Formula; Symmetry; System; Theory; Remark; Result; experiment
Ta3Nb3As2P4; Cm; -3% biaxial strain in the (001) plane; PW91; -; density of states within about 0.4 eV of the Fermi level 0.217 states/eV per atom; -
BiRu2AsO6; R3; at 3 GPa; DFT-PBEsol; -; volume 11.3 Å³/atom; -
MnAl12Pb16; No. 8; -; DFT-PBE; -; magnetic moment 0.11 μB/atom; -
Li2NiMn3O8; No. 166; biaxial ε_∥ = -0.5%, (0001) plane; DFT-r2SCAN; not the ground state; largest spin moment on one atom 2.565 μB; LiNi0.5Mn1.5O4 (P4332): ordered moment = 2.8 μB (for Mn, at 5 K, by neutron diffraction, on a powder)
CaZn2CdO4; No. 6; -; SevenNet-0 (machine-learned potential); -; bulk modulus 81 GPa; -
4H-silicon carbide; -; biaxial ε_∥ = -0.5%, (10-10) plane; Vashishta (force field); -; "energy relative to the unstrained cell 0.706 meV/atom; mean in-plane stress, positive in tension -2.170 GPa"; -
ZnMnTe2; No. 164; -; PET-OMat-S (machine-learned potential); not the ground state; lowest optical phonon at the zone centre (negative if imaginary) 60.55 cm⁻¹; -
2H-tungsten diselenide; No. 194; +4.5% biaxial strain in (0001), no Poisson relaxation; HSE06@PBE; -; calculated band gap 1.11 eV; unstrained WSe2 (P63/mmc): band gap = 1.2 eV (indirect)
Ta2Nb2CN3; No. 8; uniaxial strain ∥ [100]: +1.5%; DFT-PBEsol; -; density of states within about 0.2 eV of the Fermi level 0.319 states/eV per atom; -
zirconium nitride (ZrN); No. 216; -; DFT-PBEsol; without LO-TO splitting; highest zone-center phonon 496 cm-1; -
Sr2TiTaSe6; P4/mmm; -; DFT-PBE; doubtful; density of states within about 0.2 eV of the Fermi level 0.335 states/eV per atom; -
MnWPAs; No. 156; -; DFT-PBEsol; not the ground state; "density 10.17 g/cm³; mean distance to the nearest neighbour 2.361 Å; lattice constant a 3.227 Å; lattice constant c 6.241 Å; mean distance from the W site to its 6 nearest neighbours 2.510 Å"; -
Ba2ZrSnO6; No. 225; -; DFT-PBEsol; without LO-TO splitting; highest zone-center phonon 772 cm-1; -
CdSiCS; P3m1; -; PBE+D3(BJ); -; electron effective mass 0.31 m_e; -
MoS2; -; sheet, on the lattice of TaS2; DFT-r2SCAN; -; electron affinity 5.18 eV; -
chalcopyrite silver aluminum telluride; -; biaxial ε_∥ = +0.8%, (001) plane; DFT-PBE; -; electron effective mass 0.10 m_e; -